First-principles data

cubic BiFePd6 [Fm-3m] / DFT (r2SCAN) / Fe-projected spin moment magnitude from a calculation with spin-orbit coupling 3.59 μB
hexagonal Al2CaZn3 [P6/mmm] / DFT (r2SCAN) / ε″ (interband, 3 eV) 15 / ε″ (interband, 5 eV) 4.7
monoclinic K3NaO6Pt2 [C2/m] / DFT (r2SCAN) / avg. Bader vol. (K) 16.5 Å3 / avg. Bader vol. (Na) 7.0 Å3 / avg. Bader vol. (Pt) 13.7 Å3 / avg. Bader vol. (O) 12.4 Å3
CsUI6 [R-3] / r²SCAN+U / magnetization M 0.00 Bohr magnetons per atom
CrAl3 [Pm-3m] / DFT (r2SCAN) / formation energy per atom -0.17 eV atom⁻¹; vs measured: CrAl3 (phase not stated): formation enthalpy = -12 kcal/mol (298 K)
Sr5Bi2OS [P4/mmm] / r²SCAN+rVV10 / energy above the convex hull 76 meV per atom / E_coh per atom 4.13 eV atom⁻¹ / mass per unit volume 5.37 g/cc / E_form (SOC) -1.814 eV atom⁻¹
monoclinic C12H18Br4 [Cc] / r²SCAN+rVV10 / CBM effective mass 4.60 m0
Cu3CdFe4O12 [Im-3] / r²SCAN+U / saturation magnetization 0.53 T / spin polarization ratio at the Fermi level 100 %
trigonal LaO6RhSb [P312] / DFT (r2SCAN) / elastic stiffness constant C11 251 GPa / elastic stiffness constant C12 133 GPa / elastic stiffness constant C13 102 GPa / elastic stiffness constant C33 169 GPa / elastic stiffness constant C44 57.2 GPa / elastic stiffness constant C15 20.2 GPa
trigonal Ba4Mn2O9Sr [P321] / r²SCAN+U / energy above the convex hull 0.0 meV per atom / mass per unit volume 5.93 g/cc
hexagonal CuScSi [P-62m] / DFT (r2SCAN) / CIELAB lightness L* 75 / colour parameter a* 0.00 / b* value 2 / C*ab 2
monoclinic C3H5BrN2O [P21/c] / r²SCAN+rVV10 / average volume per atom 10.9 A^3/atom; vs measured: volume = 11.36 Å³/atom (173 K, diffraction)
hexagonal InIrZr [P-62m] / DFT (r2SCAN) / ⟨q_Bader⟩(Zr) 1.65 e / ⟨q_Bader⟩(Ir) -1.80 e / ⟨q_Bader⟩(In) 0.15 e
Sc4AuCSb [Cmcm] / DFT (r2SCAN) / ⟨q_Bader⟩(Sc) 1.59 e / ⟨q_Bader⟩(Au) -2.27 e / ⟨q_Bader⟩(C) -2.23 e / ⟨q_Bader⟩(Sb) -1.87 e
AcMg2Ag [Cmcm] / DFT (r2SCAN) / 6d-projected electron count per Ac site in the occupied bands 2.9 / occupied Ac 6d band center relative to the Fermi level -1.72 eV / 5f-projected electron count per Ac site in the occupied bands 0.4 / occupied Ac 5f band center relative to the Fermi level -1.71 eV / 4d-projected electron count per Ag site in the occupied bands 9.8 / occupied Ag 4d band center relative to the Fermi level -5.43 eV
tetragonal PdRh2Zn4 [I4/mmm] / DFT (r2SCAN) / Rh 4d PDOS at EF (states/eV/Rh atom) 0.23 / Pd 4d PDOS at EF (states/eV/Pd atom) 0.040 / Zn 3d PDOS at EF (states/eV/Zn atom) 0.007
monoclinic Au7Ga4Y3 [C2/m] / DFT (r2SCAN) / distance between the nearest gold and gallium atoms 2.52 Å / distance between the nearest yttrium and gallium atoms 3.10 Å
orthorhombic CeGeIr [Pnma] / DFT (r2SCAN) / Ce 5d PDOS at EF (states/eV/Ce atom) 0.47 / Ce 4f PDOS at EF (states/eV/Ce atom) 2.32 / Ir 5d PDOS at EF (states/eV/Ir atom) 0.43 / Ge 4s PDOS at EF (states/eV/Ge atom) 0.026 / Ge 4p PDOS at EF (states/eV/Ge atom) 0.47
trigonal CaO8PtV2 [P-3m1] / DFT (r2SCAN) / 5d-projected electron count per Pt site in the occupied bands 7.4 / normalized first moment of the occupied Pt 5d projected density of states about the VBM -3.98 eV / 3d-projected electron count per V site in the occupied bands 3.0 / normalized first moment of the occupied V 3d projected density of states about the VBM -3.68 eV / 2p-projected electron count per O site in the occupied bands 4.8 / normalized first moment of the occupied O 2p projected density of states about the VBM -2.99 eV
monoclinic Cr5HfP3 [P21/m] / DFT (r2SCAN) / elastic stiffness constant C11 216 GPa / elastic stiffness constant C12 53.7 GPa / elastic stiffness constant C13 54.4 GPa / elastic stiffness constant C22 219 GPa / elastic stiffness constant C23 87.0 GPa / elastic stiffness constant C33 271 GPa
triclinic C14H10BrNS [P-1] / r²SCAN+rVV10 / bulk modulus B0 12 GPa
tetragonal Bi4SiY5 [I4/m] / r²SCAN+rVV10 / DOS at the Fermi level (SOC included) 0.23 per eV per atom
hexagonal Ga3Hf10Sb3 [P-62m] / DFT (r2SCAN) / formation energy per atom -0.55 eV atom⁻¹
monoclinic Cl4O3Tc2 [C2/m] / r²SCAN+rVV10 / ⟨q_Bader⟩(Tc) 2.15 e / ⟨q_Bader⟩(O) -0.88 e / ⟨q_Bader⟩(Cl) -0.42 e